DFT results

formula	symmetry	system	method	remark	result	experimental value
HfSe3	Cmcm	-1% biaxial strain in the (010) plane	r2SCAN+D3(BJ)	-	calculated minimum direct band gap 0.627 eV	-
Pb₃SrTa₂Se₉	P-3m1	-	HSE	-	calculated minimum direct band gap 0.821 eV	-
Sr₂CuO₂I	R-3m	(0001) plane strained biaxially by -0.8%	GW (G₀W₀@r2SCAN)	-	calculated minimum direct band gap 3.779 eV	-
zircon-type HfSiO₄	-	-	HSE06@PBE	-	calculated minimum direct band gap 7.876 eV	-
C₂₃H₁₁F₅O₂S₂	P-1	at a pressure of 1 GPa	rVV10	-	calculated minimum direct band gap 1.513 eV	-
ordered BaHf₀.₅Zr₀.₅F₆	C222	-	PBE0-1/3	-	calculated minimum direct band gap 10.66 eV	-
Sr2Ag2PSb	P-6m2	at 1 GPa	HSE	doubtful	calculated minimum direct band gap 0.349 eV	-
Rb2Si2Se5	C2/c	-	BEEF-vdW	-	calculated minimum direct band gap 2.543 eV	-
C12H8O2S	C2/c	-	B3PW91	-	calculated minimum direct band gap 4.246 eV	-
Ag₂BiSbO₄	C2	-	RS-DDH	-	calculated minimum direct band gap 2.321 eV	-
CuCN	P6mm	-	HSE	-	calculated minimum direct band gap 3.547 eV; hole eff. mass (directional harmonic avg.) 2.077 m0	-
Cu3NbSeTe3	R3m	-	DD-RSH-CAM	-	calculated minimum direct band gap 2.199 eV	-
NbS₃-I	-	shear strain of +1.5% between the [100] and [010] directions	HSE06+D3	-	calculated minimum direct band gap 1.484 eV; strain energy 0.482 meV atom⁻¹; τ_shear 0.542 GPa	unstrained NbS3 (type II, P21/m): band gap = 0.38 eV (Peierls (CDW) gap 2Δ, below the Peierls transition, resistivity)
BaMgNH	P63mc	-	DD-r2SCANH	-	calculated minimum direct band gap 3.304 eV; median photon energy of the optical transitions 6.312 eV	-
H₄SnNBr₃	R3	-	r²SCAN	-	calculated minimum direct band gap 2.358 eV	-
ordered CrS₁.₅Se₀.₅	P3m1	+1% biaxial strain parallel to (0001), zero out-of-plane strain	HSE06+D3(BJ)	-	calculated minimum direct band gap 0.740 eV	-
ZrPt₃S₈	P-3m1	in the TiPt₃S₈ lattice	r2SCAN+D3(BJ)	-	calculated minimum direct band gap 1.079 eV	-
TlInB₂O₆	R-3	(11-20) plane strained biaxially by -3%	GW (G₀W₀@PBE)	-	calculated minimum direct band gap 4.048 eV	-
zinc-blende InP	F-43m	+2.25% shear strain between [001] and [110]	r2SCANh	-	calculated minimum direct band gap 1.506 eV; strain energy 1.975 meV atom⁻¹; τ_shear 1.091 GPa	unstrained InP (sphalerite, F-43m): band gap = 1.35 eV (at Γ)
HgMg4Se2Te3	R3m	-1.6% uniaxial strain along [11-20]	AM05	-	calculated minimum direct band gap 0.903 eV	-
TlLaIn₂Cl₆	R3	-	B3PW91	-	calculated minimum direct band gap 5.203 eV	-
α-TeO₂	P4₁2₁2	-2% uniaxial strain parallel to [001]	r²SCAN	-	calculated minimum direct band gap 3.465 eV	unstrained TeO2 (alpha-TeO2 (paratellurite), P41212): smallest direct gap = 3.79 eV (powder, diffuse reflectance spectroscopy)
BaBiO₃	P-1	-	HSE	doubtful	calculated minimum direct band gap 1.565 eV	-
SrNb2O6	P-31m	-2.4% biaxial strain in the (0001) plane, other dimensions held	GGA-PBEsol	-	calculated minimum direct band gap 3.802 eV	unstrained SrNb2O6 (P21/c): band gap = 4.18 eV (powder, UV-vis diffuse reflectance absorption edge)
Ne	Fm-3m	-	LDA	-	calculated minimum direct band gap 11.57 eV	Ne (Fm-3m): band gap = 21.58 eV (at an unstated temperature, by optical transmission, on a film)
chalcopyrite BeSiN₂	I-42d	-	GGA-PBEsol	-	calculated minimum direct band gap 3.405 eV	-
ordered GeSe₀.₅Te₀.₅	Cm	+3% biaxial strain parallel to (001), zero out-of-plane strain	r2SCAN0	-	calculated minimum direct band gap 1.810 eV	-
TlPbI₃	Pnma	-	GW (G₀W₀@r2SCAN)	-	calculated minimum direct band gap 3.441 eV	TlPbI3 (Cmcm): band gap = 2.25 eV (single crystal)
ordered NaAlSe₀.₅S₁.₅	C2	-	HSE	-	calculated minimum direct band gap 4.476 eV; hole eff. mass (directional harmonic avg.) 1.576 m0	-
TaNbO₅	Pm	+2.4% biaxial strain parallel to (001), zero out-of-plane strain	HSE	-	calculated minimum direct band gap 3.315 eV	-
Rb₃TaTe₄	I-43m	-	MS1	-	calculated minimum direct band gap 1.622 eV	-
ordered MgP₀.₅Sb₁.₅	Cmc2₁	-	HSE	-	calculated minimum direct band gap 0.917 eV	-